CrVO4-type TlPO4: calculated and measured properties

### Volume
| source | value | notes |
|---|---|---|
| HSE06 hybrid DFT | 13.24 Å³/atom | calculated |
| r2SCAN meta-GGA | 13.12 Å³/atom | calculated |
| PET-OMAD-S (machine-learned potential) | 13.25 Å³/atom | calculated |
| r2SCAN+rVV10 | 12.86 Å³/atom | calculated |
| SOGGA11 | 14.63 Å³/atom | calculated |
| DFT (PBE) | 13.81 Å³/atom | calculated |
| DFT (PBEsol) | 13.16 Å³/atom | calculated |
| measured | 12.73 Å³/atom | diffraction |